1. SnGeS2 in Cm, (010) surface, 3.9 Å film: r²SCAN valence band maximum below the vacuum level 5.1 eV
2. trigonal MgCd2Cl6 in P-31m: SevenNet-0+D3(BJ) (machine-learned potential) isotropic shear modulus μ (Hill approximation) 9.41 GPa, Young's modulus E in the Hill approximation 24.21 GPa, maximum zone-centre vibrational frequency of the computational cell 248.6 1/cm, ΔE_mix vs. P-3m1 MgCl2 and P-3m1 CdCl2 5.338 meV per atom, Poisson's ratio (Voigt–Reuss–Hill average) 0.286
3. tetragonal CeFeSi in P4/nmm, (100) face, t_film = 10.0 Å: PBEsol net magnetization 0.0 μB per atom
4. orthorhombic Y2Sc3N5 in Immm: PBEsol unit-cell parameter a 3.271 Å, unit-cell edge length b 4.648 Å, c-axis length 16.39 Å, ρ 5.102 g cm⁻³, mean nearest-neighbor separation 2.277 Å, minimum nearest-neighbour distance 2.219 Å
5. orthorhombic Mg10InAs in Amm2, neutral arsenic-on-magnesium antisite defect (site 3 of 7), 36-atom supercell: PBEsol mean outward relaxation of the nearest neighbours around the defect -0.028 Å, largest displacement of a host atom 0.397 Å
6. monoclinic GeCSi10 in Cm: PET-OMat-S (machine-learned potential) isotropic shear modulus μ (Hill approximation) 60.24 GPa, Young's modulus E in the Hill approximation 147.9 GPa, maximum zone-centre vibrational frequency of the computational cell 684.4 1/cm, ΔE_mix vs. C2/m GeSi5 and C2/m CSi5 -3.341 meV per atom
7. orthorhombic Ni3RuGeSi in Pmn2_1: MACE-MPA-0 (machine-learned potential) bulk modulus B0 194 GPa
8. orthorhombic WMo in Cmme, (010) face, t_film = 8.9 Å: PBEsol mean nearest-neighbor separation 2.658 Å, film thickness (nucleus to nucleus) 6.547 Å, minimum nearest-neighbour distance 2.647 Å
9. bcc V, (110) face, t_film = 4.2 Å: PBEsol computed band gap Eg 0.0 eV [experimental value: bulk V (Im-3m): band gap 0 eV (a metal, no gap)]
10. Te5Se in C2, (100) surface, 11.7 Å film: HSE06@PBE computed minimum vertical band gap 1.143 eV
11. rhombohedral HfZr2CrN4 in R3m, molybdenum-on-chromium substitution, sublattice concentration 1/4: PBE unit-cell parameter a 3.210 Å, c-axis length 30.35 Å, average of the 6 shortest interatomic distances from the doping site 2.225 Å, change in cell volume per atom 1.129 %
12. zinc-blende MgO: PBE bulk modulus B0 114 GPa [experimental value: MgO (phase not stated): bulk modulus 165.7 GPa (100 K, adiabatic)]
13. trigonal InAlP2 in P3m1, neutral vacancy on the aluminum sublattice (site 1 of 2), 32-atom supercell: PBE mean outward relaxation of the nearest neighbours around the defect 0.065 Å, largest displacement of a host atom 0.122 Å
14. monoclinic Sn4Si4C5Ge3 in Pm, neutral vacancy on the silicon sublattice (site 2 of 4), 32-atom supercell: r²SCAN mean outward relaxation of the nearest neighbours around the defect 0.084 Å, largest displacement of a host atom 2.130 Å
15. orthorhombic ZnO in Imm2, nitrogen-on-oxygen substitution, biaxial ε∥ = -4.5% on (110), 12.5% N: PBEsol unit-cell parameter a 3.078 Å, unit-cell edge length b 3.367 Å, c-axis length 4.353 Å, average of the 4 shortest interatomic distances from the doping site 1.908 Å, change in cell volume per atom -0.080 %
16. hexagonal La3Sc in P6_3/mmc, (0001) face, t_film = 11.3 Å: LDA γ_surf 1.0 J/m2
17. monoclinic SnSi2O6 in C2/c, (001) face, t_film = 10.2 Å: PBEsol valence band maximum below the vacuum level 7.3 eV
18. HfZrSe2Te2 in P2/m, sheet, 1 layer: PBE+D3(BJ) mean nearest-neighbor separation 2.747 Å, thickness between the outermost atoms 3.777 Å, unit-cell parameter a 3.762 Å, unit-cell edge length b 6.635 Å
19. orthorhombic Sr2HfZrO6 in Pmna: PBE atomic volume 14 A^3/atom
20. hexagonal Co3Ir in P6_3/mmc, (0001) face, t_film = 8.2 Å: r²SCAN+rVV10 density of states N(E) averaged over approximately EF ± 0.2 eV 0.557 states/eV per atom, degree of spin polarisation around EF -57.53 %, maximum atom-resolved spin moment 2.043 μ_B
21. hexagonal HfWC2 in P-6m2: LDA density of states N(E) averaged over approximately EF ± 0.4 eV 0.565 states/eV per atom
22. HfZrSeS3, sheet: PBEsol computed band gap Eg 0.7 eV
23. rhombohedral In3GaAlSb5 in R3m, (11-20) face, t_film = 9.0 Å: HSE06 computed minimum vertical band gap 1.485 eV
24. tetragonal MgHf2N3I in P4/mmm, (110) face, t_film = 6.7 Å: LDA valence band maximum below the vacuum level 4.9 eV
25. rhombohedral CdZnSn2O6 in R3: PBE computed largest eigenvalue gap in the neighborhood of the Fermi level 1.090 eV, computed energy gap between occupied and unoccupied states 1.090 eV
26. orthorhombic HfTiC in Cmmm, (100) face, t_film = 10.6 Å: PBE electron work function 3.4 eV
27. orthorhombic InAlN2 in Pmn2_1, (100) face, t_film = 9.9 Å: HSE06@PBE computed band gap Eg 2.4 eV [experimental value: Al0.5In0.5N (alloy, wurtzite, P63mc): optical gap 2.56 eV (film, sputtered on sapphire, degenerate n-type 10^20-10^21 cm-3, Burstein-Moss shifted)]
28. rhombohedral ScInO3 in R-3, (0001) face, t_film = 9.6 Å: PBEsol valence band maximum below the vacuum level 6.5 eV
29. orthorhombic VCoSi in Pnma, (100) face, t_film = 8.8 Å: BLYP (remark: doubtful: it includes the strain energy of another functional's geometry) γ_surf 2.3 J/m2
30. tetragonal Cs2PbSnI6 in P4/mmm: r²SCAN (remark: doubtful: it includes the strain energy of another functional's geometry) ΔHf -1.3 eV atom⁻¹
31. rhombohedral Mg5Au in R32, (10-10) face, t_film = 6.2 Å: r²SCAN electron work function 3.5 eV
32. tetragonal In2PAs in P-4m2, neutral vacancy on the arsenic sublattice, 32-atom supercell: PBE mean outward relaxation of the nearest neighbours around the defect -0.303 Å, largest displacement of a host atom 0.416 Å